First-principles data

formula; symmetry; functional; remark; maximum zone-center phonon frequency (no LO-TO splitting) [cm-1]; measured
tin arsenide (Sn4As3); R-3m, No. 166; vdW-DF-cx; without LO-TO splitting; 165; Sn4As3 (R3m): highest zone-centre phonon = 178 cm⁻¹ (single crystal, polarized Raman)
zircon-type TbPO4; -; PBE0; without LO-TO splitting; 1071; highest zone-centre phonon = 1048 cm⁻¹ (295 K, micro-Raman)
Mg2Si; Fm-3m; DFT (PBEsol); without LO-TO splitting; 280; highest zone-centre phonon = 267 cm⁻¹ (at 300 K)
hexagonal CuS; -; vdW-DF-cx; without LO-TO splitting; 438; CuS (hexagonal covellite, P63/mmc): highest zone-centre phonon = 471 cm⁻¹ (film, Raman spectroscopy)
tetragonal BaWO4; -; rVV10; without LO-TO splitting; 893; highest zone-centre phonon = 926 cm⁻¹ (scheelite, single crystal, 300 K, Raman scattering)
perovskite KCoF3; -; MS2; without LO-TO splitting; 430; highest zone-centre phonon = 423 cm⁻¹ (at room temperature, by infrared reflectivity, on a single crystal)
α-Sn; Fd-3m, No. 227; OFR2; without LO-TO splitting; 186; Sn (alpha (diamond cubic), Fd-3m): highest zone-centre phonon = 196.7 cm⁻¹ (film, 300 K, Raman mapping)
rutile SnO2; P42/mnm, No. 136; DFT (PBEsol); without LO-TO splitting; 733; highest zone-centre phonon = 776 cm⁻¹ (rutile, single crystal, B2g, Raman)
titanium sulfide (TiS3); P21/m, No. 11; PBE+D3; without LO-TO splitting; 538; highest zone-centre phonon = 559 cm⁻¹ (298 K, Ag mode, Raman)
corundum-type Mg4Ta2O9; P-3c1, No. 165; RPBE; without LO-TO splitting; 773; highest zone-centre phonon = 823 cm⁻¹ (powder, 84 K, Raman scattering)
sodium titanium oxide (Na2Ti3O7); P21/m, No. 11; PET-MAD, harmonic, on a structure that the potential relaxed and DFT didn't; without LO-TO splitting; 881; -
zinc-blende CuCl; F-43m, No. 216; r2SCAN+D4; without LO-TO splitting; 164; highest zone-centre phonon = 173 cm⁻¹ (single crystal, 80 K, Raman)
aluminum nitride (AlN); -; PET-MAD, harmonic, on a structure that the potential relaxed and DFT didn't; without LO-TO splitting; 732; AlN (F-43m): highest zone-centre phonon = 646 cm⁻¹ (film, infrared spectroscopic ellipsometry)
rock-salt MnO; Fm-3m, No. 225; vdW-DF-cx; without LO-TO splitting; 282; highest zone-centre phonon = 267 cm⁻¹ (295 K, infrared reflectivity)
cubic Cu3N; -; RPBE; without LO-TO splitting; 596; Cu3N (cubic anti-ReO3, Pm-3m): highest zone-centre phonon = 629.1 cm⁻¹ (film, FTIR reflectivity and transmissivity)
rhombohedral Sb2Te3; R-3m; r2SCAN+D4; without LO-TO splitting; 173; highest zone-centre phonon = 165 cm⁻¹ (rhombohedral, Raman spectroscopy)
AlB2-type MgB2; -; HSEsol; without LO-TO splitting; 740; -
RbClO3; R3m, No. 160; vdW-DF2; without LO-TO splitting; 795; -
rock-salt BaSe; Fm-3m, No. 225; DFT (LDA); without LO-TO splitting; 111; highest zone-centre phonon = 100 cm⁻¹ (infrared reflection TO mode)
fluorite CdF2; -; vdW-DF3-opt2; without LO-TO splitting; 303; highest zone-centre phonon = 315 cm⁻¹ (300 K, Raman scattering)
tenorite (CuO); -; optB86b-vdW; without LO-TO splitting; 527; highest zone-centre phonon = 633.5 cm⁻¹ (monoclinic tenorite, powder, in situ Raman)
rock-salt NaCl; Fm-3m; hybrid DFT (HSE06); without LO-TO splitting; 157; NaCl (Fm-3m): highest zone-centre phonon = 164 cm⁻¹ (film, far-infrared transmission)
monoclinic GaTe; -; B3LYP; "it relaxed far from the starting structure; without LO-TO splitting"; 271; highest zone-centre phonon = 280 cm⁻¹ (monoclinic layered, 300 K, Raman spectroscopy)
matlockite-type BiOI; -; LAK; without LO-TO splitting; 435; -